Calculated properties

Task: estimate the HSE06+D3(BJ) result for TaWMo2S8 [P3m1].
Answer: volume per atom 17.1 Å^3/atom

In experiments on unstrained FeAu3 (alloy, Fm-3m), the saturation moment per atom is 0.725 μB.
Q: What does AM05 give for FeAu3 [Pmmn] (on the lattice of TaAu3)?
A: The magnetic moment per atom is 0.81 μB per atom.

Q: What does r2SCAN give for Ca<sub>2</sub>Zn<sub>3</sub>S<sub>4</sub>Se [I-4m2]?
A: The formation energy is -1.36 eV per atom.

Task: estimate the SOGGA11 result for BaSr<sub>2</sub>Ga<sub>3</sub> [P-1] (remark: doubtful).
Answer: alloy formation enthalpy from the R-3m parent compounds BaGa and SrGa 3.011 meV/atom

Task: estimate the PBEsol result for InGaS2Se [Cm] (+2.25% biaxial strain in the (001) plane).
Answer: ΔE vs. the undeformed cell 4.455 meV/atom and average in-plane stress (σ<sub>xx</sub> + σ<sub>yy</sub>)/2 (tensile > 0) 1.272 GPa

Q: What does PBEsol give for KCoSe<sub>2</sub> [R-3m]?
A: The volume per atom is 20.5 Å^3/atom.

Task: estimate the HSE06 result for Ta<sub>3</sub>PtN [Pmmm].
Answer: calculated bandgap energy 0.00 eV

Task: estimate the r2SCAN result for Sr<sub>3</sub>AsCl<sub>3</sub> [Pm-3m].
Answer: CBM effective mass 0.44 mₑ

Measurements on Ta3N5 (Cmcm) find a volume of 12.73 Å³/atom (diffraction).
Task: estimate the PBE0+SOC result for anosovite-type Ta<sub>3</sub>N<sub>5</sub>.
Answer: volume per atom 12.7 Å^3/atom

Task: estimate the WC result for Hf<sub>4</sub>GeSi [I422].
Answer: density of states N(E) averaged over approximately E<sub>F</sub> ± 0.4 eV 0.486 states/eV per atom

Task: estimate the MACE-MPA-0 (machine-learned potential) result for WRu2Ag [Ama2].
Answer: volume per atom 15.0 Å^3/atom

Q: What does PBEsol give for CsLiZnSe<sub>2</sub> [I-4m2]?
A: The softest optical mode frequency at q = 0 (negative if unstable) is 58.39 1/cm, the relative permittivity ε<sub>r</sub> (electronic contribution, averaged over directions) is 5.401, the isotropic average of the lattice thermal conductivity tensor at 300 K is 1.921 W/mK, the in-plane (⊥ c) lattice thermal conductivity at 300 K is 2.279 W/mK, the mean phonon thermal conductivity κ<sub>ph</sub> at 300 K, excluding phonon-isotope scattering is 1.963 W/mK and the static refractive index n(0) averaged over directions is 2.324.

Q: What does AM05 give for ZrTaNb [I4mm] (using the TiTaNb cell parameters)?
A: The density of states N(E) averaged over approximately E<sub>F</sub> ± 0.2 eV is 1.465 states/eV per atom and the Fermi-surface average of v<sub>F</sub> is 3.801 10⁵ m/s.

Task: estimate the HISS result for TaZnAl<sub>2</sub> [I-4m2].
Answer: softest optical mode frequency at q = 0 (negative if unstable) 143.6 1/cm

Task: estimate the LDA result for MgPt<sub>2</sub>Zn<sub>3</sub> [P6/mmm] (remark: without LO-TO splitting).
Answer: highest optical phonon frequency at Γ 334 1/cm

Q: What does r²SCAN+rVV10 give for SnCd<sub>4</sub>Se<sub>4</sub>Te [R3m] (using the SnGe<sub>4</sub>Se<sub>4</sub>Te cell parameters)?
A: The mean NN distance is 2.878 Å and the mean Cd-site bond distance (CN = 6) is 2.885 Å.